DFT results

Crystal, Space group, Case, experimental value, Method, Result
HfN4OTa2, Cmcm, (023) facet, -, DFT-r2SCAN, surface energy 1.29 J/m²
Ca2GaO5Sc, Pnma, -, -, DFT-HSE06, calculated least direct gap 4.50 eV; density 3.89 g/cm³; energy above competing phases 7 meV/atom
OsBeSi, I4mm, (110) surface, -, DFT-r2SCAN, work function 4.65 eV
Fe2Ga4GeNi8Ti, P4/mmm, -, -, DFT-r2SCAN, net magnetic moment 0.00 μB per atom
trimagnesium diarsenide (Mg3As2), I-42d, -, Mg3As2 (Pn-3m): volume = 22.70 Å³/atom (diffraction), r2SCAN+rVV10, volume 23.6 Å³ per atom
AsCsSiTe, P-1, -, -, DFT-r2SCAN, density 4.04 g/cm³; energy above competing phases 103 meV/atom; cohesive energy 3.17 eV/atom
IMnPd4, I4/mmm, "(001) facet, slab: large", -, RPBE, adsorption energy of H by RPBE -0.08 eV
AgGaSiS4, I-4, -, -, DFT-r2SCAN, formation energy -0.68 eV per atom